Simulation summary

| Formula | Space group | System | Method | Remark | Result | measured |
|---|---|---|---|---|---|---|
| tetragonal ScPtCu2 | #123 | - | HSE06 hybrid DFT | - | bulk modulus B 129 GPa | - |
| rhombohedral caesium hexafluoroosmate(V) (CsOsF6) | #166 | uniaxial strain ε = +1% along [1-100] | AM05 | - | maximum local spin moment 1.954 μB; total energy per atom referenced to zero strain 0.111 meV per atom; applied uniaxial stress (σ > 0 for tension) 0.197 GPa | - |
| Na2AuGaF6 | C2/m | +0.5% biaxial strain in the (100) plane | HSE06 hybrid DFT | - | longest Na bond length in the first coordination shell 2.454 Å; lattice strain perpendicular to the (100) planes -0.258 % | - |
| orthorhombic CsNaBi2Ti4O12 | #38 | - | GGA-PBEsol | doubtful | conduction-band effective mass 0.54 m0 | - |
| cubic potassium hexafluoroantimonate(V) (KSbF6) | #225 | uniaxial strain ε = +1% along [001] | GGA-PBEsol | - | conduction-band effective mass 1.12 m0 | - |
| Ni3Si | Pm-3m | +1.2% shear strain between [110] and [001] | r2SCAN meta-GGA | - | average nearest-neighbor distance 2.439 Å; distance from silicon to the closest atom in its first coordination shell 2.439 Å; longest Si bond length in the first coordination shell 2.460 Å | - |
| tetragonal Ga4P3Bi | #121 | - | HSE06 hybrid DFT | - | optical absorption threshold at 10 per micron 2.452 eV; refractive index at 193 nm 1.529; extinction coefficient at 193 nm 2.801 | - |
| Rb2Ag2HfTe4 | C2/m | +2% biaxial strain in the (001) plane, other dimensions held | r2SCAN meta-GGA | - | total energy per atom referenced to zero strain 5.918 meV per atom; mean in-plane stress (negative in compression) 1.440 GPa | - |
| rhombohedral PtCo3Ni | #160 | uniaxial strain ε = +1.5% along [010] | DFT-LDA | - | total magnetic moment per atom 1.18 μB per atom | - |
| cubic Zr3Rh | #223 | at the lattice parameters of Nb3Rh | HSE06 hybrid DFT | - | near-Fermi-level density of states (DOS, window half-width ≈ 0.2 eV) 0.642 states/eV per atom | - |
| cubic germanium (Ge) | #229 | - | r2SCAN meta-GGA | - | volume 18.7 Å³ per atom | Ge (Fd-3m): volume = 22.64 Å³/atom (298 K, diffraction) |
| rhombohedral thallium bismuth disulfide (TlBiS2) | #160 | - | WC | - | volume 26.3 Å³ per atom | TlBiS2 (R-3m): volume = 26.59 Å³/atom (295 K, diffraction) |
| orthorhombic magnesium metatitanate (MgTiO3) | #63 | - | SevenNet-0 (machine-learned potential) | - | bulk modulus B 156 GPa | MgTiO3 (R-3): bulk modulus = 161 GPa (single crystal, high-pressure single-crystal X-ray diffraction) |
| monoclinic YCuGa | #12 | - | AM05 | - | near-Fermi-level density of states (DOS, window half-width ≈ 0.2 eV) 0.521 states/eV per atom | - |
| monoclinic ZrTiS4 | #10 | - | HSE06+D3 | - | distance from titanium to the closest atom in its first coordination shell 2.425 Å; longest Ti bond length in the first coordination shell 2.437 Å | - |
| tetragonal manganese(II) telluride (MnTe) | #136 | - | HSE06 hybrid DFT | not the ground state | maximum local spin moment 4.552 μB | MnTe (NiAs type, P63/mmc): ordered moment = 5 μB (for Mn) |